Ca<sub>2</sub>VN<sub>3</sub> in #15, at 4 GPa | B3LYP | computed direct band gap 3.342 eV
cubic trisilicon tetranitride | GGA-PBEsol | ΔE (vs. P63/m phase) 76.76 meV/atom
MoS2, sheet, +3% uniaxial strain along a shortest lattice vector | GGA-PBE (remark: without LO-TO splitting) | highest phonon wavenumber at q = 0 (without LO–TO splitting) 454 cm⁻¹
SnSi5C2Ge4 in Pm, -1.5% biaxial strain in the (001) plane | GGA-PBEsol | density of states within about 0.4 eV of the Fermi energy 0.204 states/eV per atom | mean in-plane stress σ<sub>∥</sub> (positive = tensile) -2.892 GPa
AlBNP in #187, at 1 GPa | HSE06@PBE | computed direct band gap 1.181 eV
L21 Rh<sub>2</sub>MnSi | GGA-PBE | mean atomic volume 14 Å3/atom
Sb4TeSe in P-3m1 | GGA-PBE | mean atomic volume 31 Å3/atom
zinc blende ZnS in #216, +1% biaxial strain in the (111) plane, other dimensions held | PET-OMat-S (machine-learned potential) | energy relative to the unstrained structure 2.158 meV/atom | mean in-plane stress σ<sub>∥</sub> (positive = tensile) 1.648 GPa
MnFe2Ni5 in C222, +2% biaxial strain in the (001) plane | LDA | density of states within about 0.2 eV of the Fermi energy 1.045 states/eV per atom | spin polarisation in the vicinity of the Fermi level -33.07 % | max. atomic spin moment m<sub>s</sub> 2.759 μ_B
Pt<sub>8</sub>GeSi<sub>7</sub> in #8, -0.5% biaxial strain in the (010) plane | PET-OMAD-S (machine-learned potential) | mean atomic volume 15 Å3/atom
tungsten monophosphide in #187, -1.5% biaxial strain in the (0001) plane | GGA-PBEsol | mean atomic volume 14 Å3/atom [experiment: unstrained WP (Pnma): volume 14.39 Å³/atom (diffraction)]
BST 50/50 in #123, +1.5% biaxial strain in the (100) plane | GGA-PBEsol (remark: doubtful) | hole eff. mass (directional harmonic avg.) 1.167 m₀
MgCdZnO3 in Cm, at 4 GPa | GGA-PBEsol | d<sub>max</sub> from Mg to its first coordination shell 1.953 angstrom | volume change -3.010 %
ScGe<sub>2</sub>SbTe<sub>5</sub> in #156, at 4 GPa | rev-vdW-DF2 | mean atomic volume 27 Å3/atom
GaAl<sub>2</sub>As<sub>3</sub> in #156 | PET-MAD-S 1.6 (machine-learned potential) | mean atomic volume 23 Å3/atom
Al<sub>2</sub>Ge<sub>4</sub>O<sub>11</sub> in #2, +1% uniaxial strain along [010] | r2SCAN+D3(BJ) | m<sub>e</sub>* 0.44 m₀
InAl<sub>3</sub>O<sub>6</sub> in #148, R3 order with 12% unlike pairs | HSE06@PBE | computed E<sub>g</sub> 5.4 eV
Sn3C2Ge in P3m1, -3.6% biaxial strain in the (0001) plane, other dimensions held | revPBE+D3(BJ) | density of states within about 0.4 eV of the Fermi energy 0.203 states/eV per atom | mean in-plane stress σ<sub>∥</sub> (positive = tensile) -7.762 GPa
AgAu<sub>3</sub>O<sub>8</sub> in #38 | SevenNet-l3i5 (machine-learned potential) (remark: doubtful: it includes the strain energy of another functional's geometry) | formation energy per atom 0.2 eV per atom
Mg2Zn3O5 in Cm, +1.2% biaxial strain in the (001) plane | r²SCAN | mean atomic volume 12 Å3/atom
WNbSe<sub>2</sub>Te<sub>2</sub> in #156 | LDA (remark: doubtful: it includes the strain energy of another functional's geometry) | formation energy per atom -0.5 eV per atom
In<sub>4</sub>Sb<sub>3</sub>As in #156 | r2SCAN+rVV10 (remark: doubtful: it includes the strain energy of another functional's geometry) | formation energy per atom -0.2 eV per atom
Hf<sub>4</sub>Se<sub>7</sub>Te in #8 | optB88-vdW (remark: doubtful) | m<sub>e</sub>* 0.43 m₀
lithium beryllium silicate in #7, +2.25% uniaxial strain along [010] | HSE06@PBE | computed E<sub>g</sub> 7.8 eV